Bi3AlO6 (space group R3) by GGA-PBE → effective mass of electrons 1.54 m_0
Ba3Mo2O7 (space group I4/mmm), -3% biaxial strain in the (110) plane, other dimensions held by PET-OMAD-S (machine-learned potential) → ΔE vs. the undeformed cell 28.59 meV atom⁻¹, direction-averaged in-plane stress σ_ip (positive for tension) -11.62 GPa
Cu₅As (space group R32) by WC → N(E_F) 0.340 states/eV per atom
HfPtSi (space group F4̄3m) by rev-vdW-DF2 → effective mass of electrons 1.05 m_0
aluminium antimonide (AlSb) by vdW-DF2 → Poisson's ratio (Hill) 0.225, empirical-model Hv 4.036 GPa, aggregate compressional wave velocity V_P 4.472 km/s, speed of sound (shear waves, polycrystal) 2.664 km/s, Θ_D (elastic) 274.3 K; vs experimental value: Poisson's ratio 0.268 (isotropic average of measured elastic constants), Knoop hardness 4 GPa, longitudinal speed of sound 4.85 km/s (298 K), transverse speed of sound 2.84 km/s, Debye temperature 292 K
Pb2TiTaO6 (space group P4/mmm) by HSE06 (remark: doubtful) → highest spin moment of any atom 0.000 μB
Mg₂MoC₂F (space group P6̄m2), keeping the Mg₂MoN₂F lattice by r²SCAN → N(E) within ~0.2 eV of E_F 0.450 states/eV per atom
n = 2 Ruddlesden–Popper Sr₃Ti₂O₇, uniaxially strained by -1.6% along [110] by GGA-PBE → direction-averaged hole mass m_h (harmonic mean) 1.428 m_0, ΔE vs. the undeformed cell 2.499 meV atom⁻¹, stress along the uniaxial loading direction (positive for tension) -3.628 GPa